Calculated properties

[r²SCAN] CuTiO3 [P-1]: max. atomic moment = 0.66 Bohr magnetons, μ0M = 0.00 T, FM stabilisation energy against the most favourable competing order = -10 meV per magnetic atom
[r²SCAN] BaAu2Ge2 [I4/mmm]: magnetization M = 0.00 Bohr magnetons per atom
[r²SCAN] NiCu3O6 [Cmmm, orthorhombic]: formation energy per atom = -0.64 eV per atom
[r2SCAN+rVV10] AlMgAsSe [R3m, rhombohedral]: volume = 24.3 Å^3/atom
[r²SCAN] Ba2Si3O12Te2 [P213, cubic]: ε∞ (r2SCAN) = 3.61
[r²SCAN] In2AgCa6 [P42/mnm, tetragonal], (100) slab: E_surf = 0.63 J m⁻²
[r²SCAN] alpha-MgH2 [P42/mnm], temperature: 300: κL along c at 300 K (r2SCAN-BTE) = 47.84 W/(m K)
[r2SCAN+rVV10] rhombohedral tungsten disulfide: aa component of the lattice thermal conductivity tensor at 300 K (BTE with r2SCAN force constants) = 197.72 W/(m K), component of the lattice thermal conductivity tensor along b at 300 K (DFT-r2SCAN, BTE) = 197.72 W/(m K), κL along c at 300 K (r2SCAN-BTE) = 2.68 W/(m K), phonon mean free path at 50% cumulative lattice thermal conductivity at 300 K (BTE, r2SCAN) = 337.8 nm, κL (avg., isotopically pure, 300 K, r2SCAN-BTE) = 179.95 W/(m K), four-phonon (4ph) share of scattering among the phonons responsible for heat transport at 300 K from the Peierls–Boltzmann equation in r2SCAN = 5.0 % [experiment: WS2 (P63/mmc): thermal conductivity = 124 W/(m K) (in the basal plane, 295 K), thermal conductivity = 1.7 W/(m K) (along c, 295 K)]
[r2SCAN, from the Fermi surface] LuC [Fm-3m, cubic]: ⟨ħω_p⟩ = 7.16 eV
[r2SCAN+D4] Ga4Ge3SiSe4 [P-3m1, trigonal]: formation energy per atom = -0.45 eV per atom
[HSE06+D3] InZnCsAs2 [C2/m, monoclinic]: calculated smallest direct gap = 1.04 eV, ρ = 5.75 g/cm3, formation energy with respect to competing phases = -29 meV/atom
[r²SCAN] LiGeBS4 [I-4, tetragonal]: bulk modulus B0 = 47 GPa
[r²SCAN] CuCa2N2 [I4/mmm, tetragonal]: formation energy per atom = -0.71 eV per atom
[r2SCAN+U] vanadium pentoxide [P42/mbc, tetragonal] (remark: without LO-TO splitting): highest-frequency Γ mode without LO–TO splitting = 1094 cm⁻¹ [experiment: V2O5 (Pmmn): highest zone-centre phonon = 992 cm⁻¹ (Raman spectroscopy)]
[LAK] K4BeP14 [P1]: formation energy per atom = -0.40 eV per atom
[Boltzmann equation in r2SCAN] Be2GeSiN4 [I-4, tetragonal], temperature: 300: average κL at 300 K (BTE, r2SCAN) = 96.11 W/(m K), smallest principal value of the lattice thermal conductivity tensor at 300 K calculated with the r²SCAN functional = 89.0 W/(m K), max/min LTC anisotropy at 300 K (DFT-r2SCAN + BTE) = 1.22, mean relative phonon linewidth at 300 K (BTE, r2SCAN) = 0.19 %, fractional contribution of intermode tunnelling to κph at T = 300 K from the phonon Boltzmann equation in r2SCAN = 0.09 %